Simulation summary

DFT (PBEsol) run on HfTiN2 (space group Pmmn), W substituting for Ti, 1 in 8 finished: energy of substitution = 3.47 eV
rev-vdW-DF2 run on orthorhombic GeSe, nanosheet, 1 layer finished: ionization potential (IP) = 4.69 eV [measured: GeSe (orthorhombic (GeS-type, Pnma)): ionisation energy = 5.47 eV (photoemission)]
DFT (PBEsol) run on (110) tetragonal Ti2TaWN2 surface (space group P4mm), 6.5 Å film finished: DOS near EF (about ±0.2 eV) = 0.813 states/eV per atom
DFT (PBEsol) run on LaSc3 (space group Pm-3m) finished: compression modulus = 46 GPa
DFT (PBEsol) run on triclinic ordered In0.875Ga0.125As0.125Sb0.875 (space group P1), Sn_Sb (site 2 of 7), 1 in 14 finished: computed E_gap (HOMO-LUMO) = 0.000 eV
WC run on (111) L12 TaIr3 surface, 9.1 Å film (remark: doubtful: it includes the strain energy of another functional's geometry) finished: surface energy = 2.96 J/m^2
DFT (r2SCAN) run on Mo3ReS7Te (space group P3m1), neutral S vacancy (site 5 of 7), 36-atom cell, from the pure elements (remark: doubtful: it includes the strain energy of another functional's geometry) finished: E_form = 2.97 eV
DFT (r2SCAN) run on CoNiCu, thin film exposing the (100) face, about 12 Å thick ({0001} on the underlying hexagonal axes), with Rh for the outermost Co finished: DOS near EF (about ±0.2 eV) = 0.830 states/eV per atom, spin polarisation of the electronic states near the Fermi level = -53.61 %, maximum spin magnetic moment on a single atom = 1.925 μ_B
DFT (PBE) run on Zr4H7O (space group P-43m), neutral Zr vacancy, 24-atom cell finished: average outward displacement of the defect's nearest neighbors = 0.077 Å, greatest distance moved by any host atom = 0.131 Å
DFT (PBEsol) run on orthorhombic PbSnTe2 (space group Pmma), In_Pb, 12.5% In finished: cell parameter a = 7.788 Å, unit-cell parameter b = 4.390 Å, unit cell dimension c = 7.616 Å, avg. dopant–NN distance (6 neighbors) = 3.217 Å, relative change in volume per atom = -0.673 %
DFT (PBE) run on monoclinic Cu3TeS3Cl (space group Cm), Cd_Cu (site 2 of 2), under -1.6% of biaxial strain in the (10-10) plane, 16.7% Cd finished: cell parameter a = 7.864 Å, unit-cell parameter b = 7.319 Å, unit cell dimension c = 5.936 Å, avg. dopant–NN distance (4 neighbors) = 2.571 Å, relative change in volume per atom = 5.169 %
DFT (PBE) run on orthorhombic Ti4NbN5 (space group Immm) finished: DOS near EF (about ±0.4 eV) = 0.450 states/eV per atom
DFT (r2SCAN) run on (110) cubic TiCo2Mn surface (space group Fm-3m), 8.0 Å film (remark: doubtful) finished: DOS near EF (about ±0.2 eV) = 0.577 states/eV per atom, spin polarisation of the electronic states near the Fermi level = -15.09 %, maximum spin magnetic moment on a single atom = 3.608 μ_B
PET-MAD-S 1.6 (machine-learned potential) run on hexagonal BAs (space group P63/mmc), nanosheet, 1 layer (remark: doubtful: it includes the strain energy of another functional's geometry) finished: enthalpy of formation = 0.25 eV atom⁻¹
HSE06@PBE run on cubic diamond (C), (110) surface plane, 20.1 Å film, hydrogen-capped finished: computed VBM–CBM gap = 2.68 eV [measured: bulk C (diamond, Fd-3m): band gap = 5.47 eV (300 K)]
DFT (PBEsol) run on (11-20) trigonal ordered Mg0.5Zn0.5O surface (space group P3m1), 8.2 Å film finished: ionization potential (IP) = 5.73 eV
TPSS run on (111) cubic Cs2ZrI6 surface (space group Fm-3m), 6.7 Å film finished: EA = 3.67 eV
DFT (PBEsol) run on trigonal TiMo3C2Si2 (space group P3m1), Fe_Mo (site 2 of 3), 16.7% Fe finished: DOS near EF (about ±0.4 eV) = 0.512 states/eV per atom
HSE06@PBE run on HfSiO4 (space group Cmmm) finished: computed VBM–CBM gap = 3.78 eV [measured: HfSiO4 (amorphous): band gap = 6.0 eV]
DFT (PBE) run on CeLaH4 (space group R-3m), Sr substituting for Ce, 25% Sr finished: DOS near EF (about ±0.4 eV) = 0.960 states/eV per atom, spin polarisation of the electronic states near the Fermi level = 60.22 %, net spin magnetisation per cell = 3.1 μ_B, maximum spin magnetic moment on a single atom = 0.744 μ_B
DFT (r2SCAN) run on orthorhombic ordered Al0.5Ga0.5As0.75Sb0.25 (space group Pmm2) finished: ΔH_mix relative to Al4As3Sb (Pmm2) and Ga4As3Sb (Pmm2) = 3.523 meV/atom
DFT (r2SCAN) run on BiSbSeTe2, V_Te^× (site 4 of 4) in a sheet, 20-atom cell (remark: doubtful) finished: ionization potential (IP) = 4.88 eV
DFT (PBEsol) run on NaCl-type BaSe, V_Se^×, 32-atom cell (remark: doubtful: the moment doesn't fit the electron count, so bands are partly filled on this k-mesh) finished: net spin magnetisation per cell = 0.750 μ_B, maximum spin magnetic moment on a single atom = 0.015 μ_B
DFT (LDA) run on monoclinic SnSSe (space group Pm), nanosheet, 2 layers finished: computed minimum direct band gap = 0.783 eV
DFT (PBE) run on (100) orthorhombic CsCNS surface (space group Pnma), 12.3 Å film finished: ionization potential (IP) = 5.54 eV
DFT (r2SCAN) run on trigonal Hf3SSe4Te (space group P3m1), Sb_Te, 1 in 4 (remark: doubtful: it includes the strain energy of another functional's geometry) finished: energy of substitution = 1.48 eV
DFT (PBE) run on (001) monoclinic ordered Ge0.5Si0.5O2 surface (space group P21), 14.3 Å film finished: EA = 5.46 eV
DFT (PBE) run on trigonal Hf3CN2 (space group P-3m1) finished: DOS near EF (about ±0.4 eV) = 0.278 states/eV per atom
WC run on orthorhombic AgMgZn (space group Cmcm) finished: computed VBM–CBM gap = 0.00 eV
DFT (PBE) run on (10-10) trigonal AuCoAs2 surface (space group P-3m1), 6.7 Å film finished: E_vac − EF = 4.78 eV
vdW-DF-C09 run on Pd (space group Fm-3m) (remark: doubtful) finished: DOS near EF (about ±0.4 eV) = 1.607 states/eV per atom
HSE06@PBE run on (100) tetragonal HfO2 surface, 7.1 Å film finished: computed minimum direct band gap = 5.658 eV [measured: bulk HfO2 (phase not stated): smallest direct gap = 5.9 eV]